Mn3TeO6 (R-3), -0.75% biaxial strain in the (11-20) plane | LDA+U (remark: not the ground state) | net magnetic moment: 1.50 μB/atom
MnPd2Sb (Fm-3m), on the lattice of MnCo2Sb | PW91 | net magnetic moment: 0.98 μB/atom; vs expt.: unstrained MnPd2Sb (L21): saturation moment per atom = 1.1 μB (spontaneous magnetisation at 4.2 or 5 K)
CoF3 (R-3c), +3.6% shear strain between [11-20] and [0001] | GGA-PBEsol | net magnetic moment: 0.51 μB/atom
L10 FePd | SCAN | net magnetic moment: 1.75 μB/atom; vs expt.: FePd (alloy, Fm-3m): saturation moment per atom = 1.685 μB (magnetic induction)
TiVS2Se2 (P3m1) | GGA-PBE | net magnetic moment: 0.13 μB/atom
K3CuCrO4 (Cmcm) | PBE+U | net magnetic moment: 0.44 μB/atom
TaCrN2 (P3m1), spins ferromagnetic | LDA | net magnetic moment: 0.32 μB/atom
perovskite KNiF3, -0.75% biaxial strain in the (001) plane | r²SCAN (remark: not the ground state) | net magnetic moment: 0.40 μB/atom
Mn6AuGaC2 (P4/mmm) | GGA-PBE | net magnetic moment: 1.44 μB/atom
MnTiO3 (Imma) | PBEsol+U (remark: not the ground state) | net magnetic moment: 1.00 μB/atom
FeCoPd2 (Fm-3m) | GGA-PBE | net magnetic moment: 1.40 μB/atom
Cu2Cr2PAs (P4mm), +1.8% shear strain between [110] and [001] | GGA-PBEsol | net magnetic moment: 0.03 μB/atom